Computed values

At the PBE0 level, trigonal cobalt bromide (P-3m1, trigonal) (remark: of the electrons alone, at long wavelengths) shows a refractive index of 1.85 and a birefringence of 0.320.
According to HSE06+D3, cubic magnesium silicide (Fm-3m, cubic) (remark: of the electrons alone, at long wavelengths) has a refractive index of 3.53 and a birefringence of 0.000. Experimentally, Mg2Si (Fm-3m) has a refractive index of 4 (at 550 nm, approximate value).
At the HSE06 level, orthorhombic bismuth tantalate (remark: of the electrons alone, at long wavelengths) shows a refractive index of 2.22 and a birefringence of 0.0487.
At the RPBE level, trigonal Ba5Ta4O15 (P-3m1, trigonal) (remark: of the electrons alone, at long wavelengths) shows a refractive index of 2.15 and a birefringence of 0.124.
At the HSEsol level, GdFeO3 (Pnma) (remark: of the electrons alone, at long wavelengths) shows a refractive index of 2.28 and a birefringence of 0.0408.
At the r2SCAN+rVV10 with independent particles and G0W0's gap, at 589 nm level, 2H-SnS2 (P-3m1) (on the r2SCAN+rVV10 structure) shows a refractive index of 2.76 and a birefringence of 0.111. In the lab, it shows a refractive index of 2.16 (at 589 nm, least principal value) and a size of the birefringence of 0.69 (CdI2 type, single crystal, at 690 nm).
According to PBE, cubic zinc sulphide (remark: of the electrons alone, at long wavelengths) has a refractive index of 2.44 and a birefringence of 0.000. When it is measured, the refractive index is 2.25 (zincblende, at 10600 nm). When ZnS (wurtzite, P63mc) is measured, the size of the birefringence is 0.004 (single crystal, at 1400 nm).
According to PBE, KTiO(AsO4) (Pna21) (remark: of the electrons alone, at long wavelengths) has a refractive index of 1.93 and a birefringence of 0.110. Experimentally, KTiO(AsO4) (Pna21) has a size of the birefringence of 0.0863 (at 1064 nm).
According to LDA, cubic double perovskite barium yttrium tantalate (remark: of the electrons alone, at long wavelengths) has a refractive index of 2.16 and a birefringence of 0.000.
At the PBEsol level, Na3AlF6 (P21/c) (remark: of the electrons alone, at long wavelengths) shows a refractive index of 1.38 and a birefringence of 0.00166. Experimentally, it has a refractive index of 1.338 and a size of the birefringence of 0.001 (cryolite, monoclinic, at 589 nm, maximum birefringence).
At the r2SCAN+rVV10 with independent particles and r2SCAN+rVV10's gap level, chalcopyrite cadmium germanium arsenide (using the r2SCAN-rVV10 relaxed structure) (remark: at long wavelengths) shows a refractive index of 3.90 and a birefringence of 0.217. Measurements on it find a refractive index of 3.4 (single crystal, 298 K, zero-frequency limit, electronic part only) and a size of the birefringence of 0.096 (single crystal, positive uniaxial).
According to PBEsol, marshite (copper iodide) (using the r2SCAN-rVV10 relaxed structure) (remark: on the structure from r²SCAN+rVV10, of the electrons alone, at long wavelengths) has a refractive index of 2.58 and a birefringence of 0.000. When CuI (F-43m) is measured, the refractive index is 2.346 (marshite, at 589 nm, natural crystal).